* La2InGaO6 (R3): MACE-MPA-0 (machine-learned potential) (remark: without LO-TO splitting) highest Γ-point phonon frequency 555 cm-1
* Pd6Ge2Si (P-6): PBEsol (remark: without LO-TO splitting) highest Γ-point phonon frequency 328 cm-1
* Ti4CN3 (Pm-3m), at 10 GPa: GFN1-xTB (tight binding) (remark: without LO-TO splitting) highest Γ-point phonon frequency 577 cm-1
* diindium pentatelluride (I4/m): PBEsol (remark: without LO-TO splitting) highest Γ-point phonon frequency 187 cm-1
* InC (P63/mmc): r2SCAN (remark: without LO-TO splitting) highest Γ-point phonon frequency 489 cm-1
* titanium nickel stannide (F-43m), on the lattice of HfNiSn: PBEsol (remark: without LO-TO splitting) highest Γ-point phonon frequency 216 cm-1 [experiment: unstrained TiNiSn (F-43m): highest zone-centre phonon = 255 cm⁻¹ (Raman spectroscopy)]
* Al2NP (P3m1), -1.2% uniaxial strain along [1-100]: PET-OMAD-S (machine-learned potential) (remark: without LO-TO splitting) highest Γ-point phonon frequency 650 cm-1
* RuIr (P4/mmm), +0.75% biaxial strain in the (001) plane: PBEsol (remark: without LO-TO splitting) highest Γ-point phonon frequency 176 cm-1
* Al3As2Sb (P3m1), -3% biaxial strain in the (11-20) plane: PET-OMat-S+D3(BJ) (machine-learned potential) (remark: without LO-TO splitting) highest Γ-point phonon frequency 390 cm-1
* Zn2SnO4 (Pbam): PBE (remark: without LO-TO splitting) highest Γ-point phonon frequency 637 cm-1 [experiment: Zn2SnO4 (inverse spinel, Fd-3m): highest zone-centre phonon = 667 cm⁻¹ (ceramic, 300 K, Raman spectroscopy)]
* Ga3Al2As5 (R3m): GFN1-xTB (tight binding) (remark: without LO-TO splitting) highest Γ-point phonon frequency 347 cm-1
* bismuth monotelluride (Fm-3m), +1.5% biaxial strain in the (110) plane: GFN1-xTB (tight binding) (remark: without LO-TO splitting) highest Γ-point phonon frequency 158 cm-1 [experiment: BiTe (P-3m1): highest zone-centre phonon = 128 cm⁻¹ (film, Raman at room temperature)]
* rock-salt strontium monoxide (Fm-3m), at 20 GPa: PBE (remark: without LO-TO splitting) highest Γ-point phonon frequency 298 cm-1 [experiment: SrO (Fm-3m) at ambient pressure: highest zone-centre phonon = 224 cm⁻¹]
* CdCaO2 (P-4m2): PBEsol (remark: without LO-TO splitting) highest Γ-point phonon frequency 429 cm-1
* magnesium tin nitride (R3m): PET-OMAD-S (machine-learned potential) (remark: without LO-TO splitting) highest Γ-point phonon frequency 660 cm-1
* InAlAsBi (Pm): r2SCAN (remark: without LO-TO splitting) highest Γ-point phonon frequency 321 cm-1
* carbon (Fmmm): optB88-vdW (remark: without LO-TO splitting) highest Γ-point phonon frequency 1554 cm-1 [experiment: C (Fmmm): highest zone-centre phonon = 1584 cm⁻¹ (nanostructure, Raman)]
* corrosive sublimate, isolated sheet: PBEsol (remark: without LO-TO splitting) highest Γ-point phonon frequency 221 cm-1
* Ge3Si (P-4m2), +4.5% shear strain between [100] and [001]: GFN1-xTB (tight binding) (remark: without LO-TO splitting) highest Γ-point phonon frequency 329 cm-1
* PdCo3Ge2Si2 (Pm): MACE-MPA-0 (machine-learned potential) (remark: without LO-TO splitting) highest Γ-point phonon frequency 346 cm-1
* Ge7C (P-43m): PBEsol (remark: without LO-TO splitting) highest Γ-point phonon frequency 504 cm-1
* BiSbSe3 (R3m): PBEsol+D3 (remark: without LO-TO splitting) highest Γ-point phonon frequency 200 cm-1
* CsSb4F13 (I-4): PBEsol (remark: without LO-TO splitting) highest Γ-point phonon frequency 557 cm-1
* Zr2CN (P4/mmm), +3% uniaxial strain along [001], other dimensions held: LDA (remark: without LO-TO splitting) highest Γ-point phonon frequency 527 cm-1
* tetragonal lead(II) titanate: WC (remark: without LO-TO splitting) highest Γ-point phonon frequency 592 cm-1 [experiment: highest zone-centre phonon = 626.8 cm⁻¹ (tetragonal perovskite, ceramic, 300 K, unpolarised Raman)]
* SnPtS4 (P2/m), -2.25% biaxial strain in the (001) plane, other dimensions held: PBE+D3(BJ) (remark: without LO-TO splitting) highest Γ-point phonon frequency 340 cm-1
* TiSSe, isolated sheet: PBEsol (remark: without LO-TO splitting) highest Γ-point phonon frequency 371 cm-1
* PbGeZr2O6 (P4/mmm): SevenNet-l3i5 (machine-learned potential) (remark: without LO-TO splitting) highest Γ-point phonon frequency 791 cm-1
* cadmium monoxide (F-43m), +1.5% biaxial strain in the (001) plane, other dimensions held: PBEsol (remark: without LO-TO splitting) highest Γ-point phonon frequency 319 cm-1 [experiment: unstrained CdO (rocksalt, Fm-3m): highest zone-centre phonon = 262 cm⁻¹ (infrared measurements)]
* MgAl2As2 (R-3m): PET-MAD-S 1.6 (machine-learned potential) (remark: without LO-TO splitting) highest Γ-point phonon frequency 421 cm-1
* Hf2TiSiO8 (I-4m2), +2.4% shear strain between [110] and [001]: PBEsol (remark: without LO-TO splitting) highest Γ-point phonon frequency 963 cm-1
* NaCsTe (P4/nmm): LDA (remark: without LO-TO splitting) highest Γ-point phonon frequency 179 cm-1